Al4W in Cm | r2SCAN+rVV10 | net moment: 0.0 μB per atom
rock-salt BaTe in Fm-3m | r²SCAN | lattice constant a: 7.065 Å [experiment: a = 6.99 Å (powder, X-ray diffraction)]
cubic boron arsenide in F-43m | PBE0 | elastic constant C33: 297 GPa | elastic constant C44: 162 GPa | elastic constant C66: 162 GPa [experiment: C44 = 149 GPa (zinc blende, single crystal, 300 K, picosecond ultrasonics with literature bulk modulus)]
hambergite (Be2BO4H) | r²SCAN (remark: of the electrons alone, at long wavelengths) | refractive index: 1.59 | birefringence: 0.0736 [experiment: refractive index = 1.59 (hambergite, at 589 nm, mean refractive index), size of the birefringence = 0.072 (hambergite, single crystal, at 589 nm, natural mineral)]
InNaSe2 in R-3m, geometry optimized with r2SCAN | G₀W₀@r2SCAN | theoretical least direct gap: 2.46 eV
AlN (aluminum nitride) in F-43m | r2SCAN-L | volume: 10 Å³ per atom [experiment: AlN (P63mc): volume = 10.43 Å³/atom (diffraction)]
H4B2O4 (tetrahydroxydiboron) in P21/c | BEEF-vdW | volume: 10 Å³ per atom [experiment: volume = 8.98 Å³/atom (273 K, diffraction)]
B2 GaNi in Pm-3m | vdW-DF2 | energy of formation: -0.1 eV per atom [experiment: formation enthalpy = -91 kJ/mol, or -0.47 eV/atom (B2)]